When TiSnSi2O8 (space group P-4m2) is calculated with SevenNet-0 (machine-learned potential) (remark: without LO-TO splitting), the highest Γ-point phonon frequency is 1128 cm⁻¹.
When TiTaSiGe (space group Pm) is calculated with PET-OMat-S (machine-learned potential) (remark: without LO-TO splitting), the highest Γ-point phonon frequency is 380 cm⁻¹.
We ran PET-OMat-S (machine-learned potential) on HfTi4V2N7 (space group R3m) (remark: without LO-TO splitting) and found that its highest Γ-point phonon frequency is 583 cm⁻¹.
When B1 InAs is calculated with DFT (PBE) (remark: without LO-TO splitting), the highest Γ-point phonon frequency is 109 cm⁻¹. In the lab, InAs (zincblende, F-43m) shows a highest zone-centre phonon of 217.4 cm⁻¹ (300 K, polarized micro-Raman).
We ran DFT (r2SCAN) on Sn₂SrPbO₆ (space group P4/mmm) (remark: without LO-TO splitting) and found that its highest Γ-point phonon frequency is 754 cm⁻¹.
We ran DFT (PBEsol) on InBAs₂ (space group R3m) (remark: without LO-TO splitting) and found that its highest Γ-point phonon frequency is 619 cm⁻¹.
When Ga₂La (space group P6/mmm) is calculated with DFT (PBEsol) (remark: without LO-TO splitting), the highest Γ-point phonon frequency is 247 cm⁻¹.
When AlAg (space group R3̄m) is calculated with DFT (PBEsol) (remark: without LO-TO splitting), the highest Γ-point phonon frequency is 260 cm⁻¹.